Q: What does PBEsol give for Zr₃Pd₂N₂ (R3̄m)?
A: The average volume per atom is 14 Å³/atom.

Q: What does r²SCAN+rVV10 give for Al₂Cr₂Te₅ (P6₃/mmc) (remark: the magnetic order is undecided)?
A: The largest atom-resolved magnetic moment is 3.74 Bohr magnetons, the saturation magnetisation μ_0M_s is 0.00 T, the magnitude of the spin polarisation P at the Fermi energy is 0.00 % and the energy by which FM order is favored over the best competing order is -1 meV per magnetic atom.

Q: What does r²SCAN+rVV10 give for the (101) surface of NaCu₂AsS₄ (I4̄2m)?
A: The E_vac − E_VBM is 4.6 eV.

Task: estimate the r²SCAN+rVV10 result for Pb₃Bi₂S₆ (R3̄m).
Answer: average volume per atom 26 Å³/atom
When Pb3Bi2S6 (Cmcm) is measured, the volume is 25.89 Å³/atom (diffraction).

Task: estimate the G₀W₀@r²SCAN result for NaLi3Mg4Sb4O16 (C2).
Answer: theoretical difference between the direct and fundamental G0W0 band gaps without excitonic effects 0.02 eV

Task: estimate the r²SCAN+U+rVV10 result for NaCuO2 (P21/c).
Answer: total magnetic moment per atom 0.0 μ_B/atom

Task: estimate the r²SCAN+rVV10 result for Rh₄SnBi₄Sb₃ (P1).
Answer: bulk elastic modulus 104 GPa

Q: What does r2SCAN give for Rb2NaNbF6 (I4/mmm)?
A: The ρ_calc is 4.11 g/cc, the E_compound − E_competing phases is 19 meV per atom and the cohesive energy per atom is 4.48 eV per atom.

Task: estimate the G₀W₀@r²SCAN, with the vacuum from r²SCAN result for the (010) surface of CaSc₂O₄ (Pnma).
Answer: ionization energy (G0W0) 6.43 eV and G0W0 electron affinity 0.34 eV

Task: estimate the r2SCAN result for spinel MnTi₂O₄.
Answer: ρ_calc 4.56 g/cc, E_compound − E_competing phases 39 meV per atom, cohesive energy per atom 6.24 eV per atom and electronic density of states at the Fermi level N(EF) 0.44 per eV per atom
Experiment gives MnTi2O4 (Fd-3m) a density of 4.37 g/cm³ (spinel, pycnometry).

Task: estimate the an estimate of Ce³⁺'s light (r²SCAN+U ΔSCF and a learned potential's force constants) result for Li₄Ba₃Si₂N₆ (C2/m).
Answer: estimated Ce³⁺ Stokes shift 0.29 eV and estimated FWHM of each of the two Ce³⁺ emission bands at 300 K 222 meV

Task: estimate the r2SCAN result for Pd₅Pt₃As₁₆ (R3̄).
Answer: heat of formation -0.4 eV per atom

Task: estimate the r²SCAN+D4 result for GeW₈Se₇S₈ (P3m1).
Answer: theoretical E_gap 0.0 eV

Task: estimate the r2SCAN result for Mn₂AlC (P6₃/mmc).
Answer: largest atom-resolved magnetic moment 2.34 Bohr magnetons, saturation magnetisation μ_0M_s 0.00 T, magnitude of the spin polarisation P at the Fermi energy 0.00 % and energy by which FM order is favored over the best competing order -31 meV per magnetic atom

Task: estimate the HSE06 result for Ag₁₁CuV₁₂F₇₂ (P2/m).
Answer: theoretical E_gap 0.1 eV

Q: What does HSE06 give for Cu₂BeSiSe₂S₂ (Pc)?
A: The heat of formation is -0.7 eV per atom.

Q: What does r2SCAN give for interstitial He in LaZr4SbN2 (Cmcm)?
A: The single-atom helium binding energy in the host is -1.03 eV, the lattice volume expansion due to a single helium interstitial is 4.1 Å^3 and the difference in total cell magnetic moment (with minus without one interstitial He atom) is 0.00 Bohr magnetons.

Q: What does r2SCAN give for the (001) surface of MnFe₄Al (Pmma) (slab: large)?
A: The nitrogen adsorption energy calculated with the r²SCAN functional is -1.26 eV, the oxygen adsorption energy calculated with the r²SCAN functional is -1.11 eV and the r²SCAN adsorption energy difference ΔE_N* − ΔE_O* is -0.15 eV.

Task: estimate the r2SCAN result for Y6Hf5N9 (R3m).
Answer: heat of formation -1.8 eV per atom

Q: What does r²SCAN0 give for Ba₃₅ZnO₃₆ (Cm)?
A: The theoretical E_gap is 4.9 eV.

Task: estimate the G₀W₀@r²SCAN result for AlSi₂C₂N (Pmn2₁).
Answer: theoretical minimum direct band gap (G0W0+SOC) 2.77 eV and theoretical difference between the direct and fundamental band gaps (G0W0+SOC) 0.05 eV

Task: estimate the r²SCAN+U result for CaMnGeO4 (Pnma).
Answer: Gibbs free energy of OH adsorption -0.06 eV, η_OER 0.58 V, reaction free energy of the OH* → O* step 1.60 eV and absolute deviation of the OH* → O* reaction free energy from 1.6 eV 0.00 eV

Q: What does r²SCAN+rVV10 give for LiLaGeS₃ (Pnma)?
A: The heat of formation is -1.5 eV per atom.

Q: What does r²SCAN+U give for SrPbV₂O₈ (C2/c)?
A: The theoretical E_gap is 2.6 eV.

Q: What does r2SCAN give for Ti₁₅TeO₃₂ (Cm)?
A: The shear modulus G is 98 GPa and the Young's modulus (Y) is 250 GPa.

Task: estimate the r²SCAN+U+rVV10 result for the (102̄) surface of Ba₂VI₆ (P2₁/c).
Answer: E_vac − E_VBM 5.7 eV

Q: What does r2SCAN give for CaBiZnO₂(AsO₄) (Pnma)?
A: The total magnetic moment per atom is 0.0 μ_B/atom.

Q: What does r2SCAN give for Co₃Ni₄ (I4/mmm)?
A: The shear modulus G is 104 GPa and the Young's modulus (Y) is 271 GPa.

Task: estimate the a learned potential, on a structure that the potential relaxed and DFT didn't result for Sr₇Cu₂₄HgO₃₂ (Pmmm).
Answer: MLIP-relaxed volume (no DFT relaxation) 12.93 Å³/atom, energy of formation ΔEf from a machine-learned interatomic potential at the geometry optimized with that potential rather than DFT -1.244 eV per atom and MLIP energy above competing phases (MLIP-relaxed structure, no DFT relaxation) 47 meV per atom

Q: What does HSE06, as a correction to r²SCAN+rVV10 give for the (100) surface of Y4C3 (I-43d)?
A: The ionization energy of the lowest-energy surface (HSE06) is 3.35 eV and the E_vac − EC (HSE06) is 2.27 eV.

Q: What does r²SCAN+rVV10 give for Li₂Sn₂TeSe₂ (R3̄m)?
A: The heat of formation is -0.8 eV per atom.

Task: estimate the r2SCAN result for ScZr₃O₃ (Pm3̄m).
Answer: theoretical E_gap 0.0 eV